Computed values

bimolecular gas-phase exchange RhCl₃ + Zn(C₂H₅)₂ → Rh(C₂H₅)Cl₂ + Zn(C₂H₅)Cl / PBE0-D3(BJ)//ωB97X-D3(BJ) (remark: not checked against measurements; a ground state's spin is unsure) / ΔrH(298 K) -189.1 kJ mol⁻¹
amorphous Ta₂O₅ with 4.7 OH per 100 Å² of surface, reaction O-H* + HfCl4 → O-HfCl3* + HCl at a full inhibitor layer of aniline (bound by aniline + OH* → C6H6N* + H2O; 3.9 per nm²), less one molecule per cell,, 1.27 nm² supercell, gas pressure 10 Pa / transition-state theory on ωB97M-V//r²SCAN+rVV10 (remark: not checked against measurements; one patch of a glass that a learned potential made; the slab has a lower form; with estimated vibrations) / log10 of the site-normalized net reaction rate in s⁻¹ at 150 °C, with competing channels neglected 1.1 / log10 of the site-normalized net reaction rate in s⁻¹ at 250 °C, with competing channels neglected 2.3 / log10 of the site-normalized net reaction rate in s⁻¹ at 350 °C, with competing channels neglected 1.9
Rh (rhodium) [Fm3̄m], (111) surface plane, assuming the surface does not reconstruct / PBEsol (remark: not checked against measurements) / work function φ 5.29 eV; vs lab value: work function = 5.4 eV (fcc, (111) face)
pair of neutral K atoms in vacuum, lowest electronic state identified / scalar-relativistic r²SCAN / relative energy E_rel of the second-lowest vs. the lowest electronic configuration found at 0.7 Å 0.31 eV / relative energy E_rel of the second-lowest vs. the lowest electronic configuration found at 0.8 Å 0.78 eV / relative energy E_rel of the second-lowest vs. the lowest electronic configuration found at 0.9 Å 0.35 eV / relative energy E_rel of the second-lowest vs. the lowest electronic configuration found at 1 Å 0.10 eV / relative energy E_rel of the second-lowest vs. the lowest electronic configuration found at 1.1 Å 0.13 eV / relative energy E_rel of the second-lowest vs. the lowest electronic configuration found at 2.2 Å 0.90 eV
amorphous ternary oxide containing indium and gallium in a mole ratio of 2 to 1, H atom (of a hydroxyl; nearest O at 0.978 and 1.81 Å; its O has Ga at 1.91 Å (which has 5 O), Ga at 2.08 Å (5 O), In at 2.52 Å (6 O)) at interstitial H (charge +1; as a hydroxyl; nearest metals Ga at 2.4 Å, In at 2.4 Å, Ga at 2.6 Å, Ga at 2.6 Å and In at 2.8 Å) / r2SCAN (remark: such values missed their lab check, which had only other elements; a learned potential made the glass; includes a lasting rearrangement of the glass) / ²H QCC (C_Q) 0.248 MHz / asymmetry parameter of the nuclear quadrupole interaction 0.10
A15 Mo3Sn [Pm-3n] / r2SCAN (remark: not checked against measurements) / spin-summed Fermi surface area 31.1 Å⁻² / vF (Fermi-surface average) 5.83 ×10⁵ m/s / g(EF), electronic density of states per atom at the Fermi level 0.559 states/(eV atom)
gas-phase reaction Zn(allyl)2 → Zn(allyl) + allyl / a collision-limit estimate on r²SCAN-D4//PBE0-D3(BJ) (remark: not checked against measurements) / log10(k∞,max/s⁻¹) at 200 °C -2.9 / log10(k∞,max/s⁻¹) at 300 °C 1.0 / log10(k∞,max/s⁻¹) at 400 °C 3.8
silicon solute at the Σ9 (114)[11̄0] coincidence-site-lattice symmetric tilt boundary in bcc tungsten, 1 solute atom per 0.85 nm² / PBEsol (remark: only its sign in r2SCAN was checked against measurements) / Rice-Wang change in work of separation per solute atom, solute left in its as-cleaved position (negative if embrittling) -0.98 eV
substitutional Si_Hf defect at the (010) 180° domain wall of Pca2_1 HfO₂, with the tetragonal pattern reversed and the polar layers in register, which is locally Pbca, charge 0, defect at (0, 0, 0) of the non-polar parent's cell, one defect per 53 Å² of wall, wall moving with oxygen staying in its cation tetrahedron / r²SCAN on r²SCAN+rVV10 geometries (remark: not checked against measurements) / Eb (wall step through the defect, easier direction) 1.292 eV / harder-direction activation barrier for a domain-wall step across the defect 1.736 eV / ΔE_barrier for the DW to pass the defect, overall, easier direction 2.072 eV / overall barrier to wall passage through the defect, higher-barrier direction 2.072 eV / activation energy for motion of an equal area of pristine domain wall 2.063 eV
Al (aluminum) [Fm3̄m], freestanding 1.38 nm thick membrane with (111) surface orientation, made, 6 monolayers, 300 K, transport along [101̄], projected onto atomic spheres / r2SCAN / fraction of the ballistic conductance carried by layer 1 from the top 18.1 % / fraction of the ballistic conductance carried by layer 2 from the top 16.3 % / fraction of the ballistic conductance carried by layer 3 from the top 15.6 %
amorphous ZrO2 on amorphous Al2O3, Zr atom (bonded to 8 O at 2.06 to 2.57 Å; 2.3 Å into the amorphous ZrO2 from the interface) in a stack / HSE06 ΔSCF (remark: atoms' shifts narrowly missed their lab check; one small model of the interface) / EB − ⟨EB⟩ for Zr 3d (average taken inside the amorphous ZrO₂) 0.39 eV
reaction Ir(cyclo[CCH2CH2CHCHCH2CH2CH])(MeCp)* → Ir(MeCp)* + cyclo[CCH2CH2CHCHCH2CH2CH]* on Ir(111) precovered with 5.0 O per nm², surface cell area 1.61 nm² / rev-vdW-DF2 (remark: this method missed its lab check on clean surfaces' barriers; only an estimate, as no saddle converged) / Ea from the adsorbed reactant 2.07 eV / Ea,rev (from separately adsorbed products) 2.33 eV